Within r2SCAN+rVV10, CuInHfS$_{3}$ (Cmcm) is found to have a calculated electronic band gap of 0.8 eV.

LuAcSe$_{3}$ (Pnma) (start: r²SCAN) was studied in GW (G₀W₀@r2SCAN), where its calculated electronic band gap equals 3.6 eV.

Co$_{2}$IrPd$_{6}$Pt (P4/nmm) was studied in r²SCAN, where its calculated electronic band gap equals 0.0 eV.

CuVMo$_{3}$S$_{8}$ (Pnma) was studied in HSE, where its calculated electronic band gap equals 1.0 eV.

Within r²SCAN, Li$_{3}$CoN$_{2}$ (Ibam) is found to have a calculated electronic band gap of 0.3 eV.

Within HSE, ZrW$_{2}$O$_{8}$ (C2) is found to have a calculated electronic band gap of 2.7 eV. As measured, ZrW2O8 (P213) has a band gap of 4.0 eV.

Within HSE, KTaTe$_{2}$ (P6$_{3}$/mmc) is found to have a calculated electronic band gap of 1.0 eV.

Sc$_{2}$HfPb$_{2}$N$_{2}$ (P-3m1) was studied in r²SCAN, where its calculated electronic band gap equals 0.0 eV.

Ba$_{5}$Nb$_{2}$O$_{10}$ (Cmc2$_{1}$) was studied in r²SCAN, where its calculated electronic band gap equals 3.2 eV.

Within r²SCAN, Ta$_{5}$PtZn$_{2}$ (P-4m2) is found to have a calculated electronic band gap of 0.0 eV.

ferroelectric LiTaO3 (R3c) was studied in HSE, where its calculated electronic band gap equals 5.4 eV. Experiment gives it a band gap of 4.5 eV (UV absorption edge).

Within HSE, W$_{3}$TeS$_{5}$ (P31m) is found to have a calculated electronic band gap of 1.2 eV.

MgHfN$_{2}$ (Fd-3m) (spin polarisation off) was studied in HSE, where its calculated electronic band gap equals 1.9 eV.

CeThO$_{4}$ (I4$_{1}$/amd) was studied in HSE, where its calculated electronic band gap equals 3.5 eV.

Within r²SCAN, Cs16Rb8La8H4OF42 (P1) is found to have a calculated electronic band gap of 3.8 eV.

Ac2AlTiO5N (I4mm) was studied in HSE, where its calculated electronic band gap equals 4.0 eV.

Within r²SCAN, Mg$_{2}$Cr$_{8}$Ir$_{4}$Pd$_{9}$Ag (Pm) is found to have a calculated electronic band gap of 0.0 eV.

SnGe3Te4 (R3m) was studied in HSE, where its calculated electronic band gap equals 0.2 eV.

Cs$_{2}$PbW$_{3}$O$_{12}$ (P-3c1) was studied in r²SCAN, where its calculated electronic band gap equals 2.6 eV.

Within HSE, SrCa$_{3}$SiTe$_{2}$ (C2) is found to have a calculated electronic band gap of 1.6 eV.

Within HSE, InCl (P4/nmm) is found to have a calculated electronic band gap of 2.1 eV.

W2Sb4O13 (P1) was studied in r2SCANh, where its calculated electronic band gap equals 2.5 eV.

CuReO$_{4}$ (Cmcm) was studied in HSE, where its calculated electronic band gap equals 2.7 eV.

AlSiS$_{3}$ (C2/m) was studied in HSE, where its calculated electronic band gap equals 3.2 eV.

InSnS$_{2}$Cl (Pnma) was studied in HSE, where its calculated electronic band gap equals 2.5 eV.

stishovite (SiO2) (P42/mnm) was studied in HSE, where its calculated electronic band gap equals 7.8 eV. In experiments on it, the optical gap is 8.75 eV (single crystal, 290 K, optical absorption threshold).

NaLi$_{4}$CuAs$_{2}$ (R3m) was studied in HSE, where its calculated electronic band gap equals 1.5 eV.

SiTeO$_{5}$ (C2/c) was studied in HSE, where its calculated electronic band gap equals 4.2 eV.

Within HSE, SnGeO4 (Cmmm) is found to have a calculated electronic band gap of 3.1 eV.

Within HSE, BiRuO$_{4}$ (P2$_{1}$/c) is found to have a calculated electronic band gap of 1.4 eV.

Within HSE, TiB$_{3}$O$_{6}$ (C2/c) is found to have a calculated electronic band gap of 3.4 eV.

CuBTe2 (I-42d) was studied in DD-RSH-CAM with spin-orbit coupling, where its calculated electronic band gap equals 1.6 eV.